With DFT-LDA, we obtain for a (11-20)-oriented surface of ZnAlSbTe [R3m] (6.5 Å thin film) a calculated bandgap energy of 0.66 eV.

With HISS, we obtain for Cd substituting for Si in BaSi2 [P4332] (6.25% Cd) a calculated max. energy gap near E_F of 0.259 eV and a calculated E_gap (HOMO-LUMO) of 0.259 eV. Measurements on undoped BaSi2 (Pnma) find a band gap of 1.24 eV (diffuse reflectance).